Task: estimate the r2SCAN result for ZnV2O6 (space group C2) (at 5 GPa).
Answer: volume per atom 10.4 Å^3/atom
Measurements on ZnV2O6 (C2) at ambient pressure find a volume of 11.07 Å³/atom (diffraction).

Q: What does PBEsol give for CsBiRe2O8 (space group P-3m1) (-1.5% biaxial strain in the (0001) plane)?
A: The volume per atom is 21.5 Å^3/atom.

Task: estimate the rev-vdW-DF2 result for ScBN2 (space group Cm, #8).
Answer: volume per atom 12.9 Å^3/atom

Q: What does PBEsol give for beta-NiGa?
A: The volume per atom is 12.0 Å^3/atom.
When NiGa (Pm-3m) is measured, the volume is 12.09 Å³/atom (diffraction).

Q: What does PBEsol give for CdZnTe2 (space group P3m1, #156) (under biaxial strain of +1.6% in the (0001) plane)?
A: The volume per atom is 31.4 Å^3/atom.

Task: estimate the PBE result for Hf2ZrO6 (space group P-3m1, #164) (at 5 gigapascals).
Answer: volume per atom 10.8 Å^3/atom

Q: What does r2SCAN give for AuAg2CuIn (space group R3m, #160) (at 6 gigapascals)?
A: The volume per atom is 16.6 Å^3/atom.

Task: estimate the rev-vdW-DF2 result for PdAs6H12O4 (space group C2/m) (remark: doubtful: two programs disagree under rev-vdW-DF2).
Answer: volume per atom 14.4 Å^3/atom

Task: estimate the PBE result for NdFe6Si6 (space group P6/mmm, #191).
Answer: volume per atom 13.0 Å^3/atom

Task: estimate the LDA result for NaMgBO3 (space group C2/c, #15).
Answer: volume per atom 9.6 Å^3/atom
In experiments on it, the volume is 10.02 Å³/atom (295 K, diffraction).

Task: estimate the PET-OMAD-S (machine-learned potential) result for AlSbO4 (space group P3_121, #152).
Answer: volume per atom 15.5 Å^3/atom

Task: estimate the PBE result for Ni2In3 (space group P-3m1, #164) (under biaxial strain of -2% in the (0001) plane).
Answer: volume per atom 17.8 Å^3/atom
When unstrained Ni2In3 (P-3m1) is measured, the volume is 17.65 Å³/atom (diffraction).

Task: estimate the PET-MAD-S 1.6 (machine-learned potential) result for CoNi3Si8 (space group C2/m, #12) (ε_[010] = +1%, uniaxial).
Answer: volume per atom 12.8 Å^3/atom

Q: What does PBE give for Ta3W2Ru5 (space group P2/m, #10) (at 8 gigapascals)?
A: The volume per atom is 15.2 Å^3/atom.

Task: estimate the PBE result for NbTaO4 (space group Cmmm) (at 2 GPa).
Answer: volume per atom 11.9 Å^3/atom

Task: estimate the MACE-MPA-0 (machine-learned potential) result for TaMoN (space group P4/nmm) (-0.75% biaxial strain in the (110) plane).
Answer: volume per atom 12.1 Å^3/atom
As measured, unstrained TaMoN (P4/nmm) has a volume of 12.34 Å³/atom (diffraction).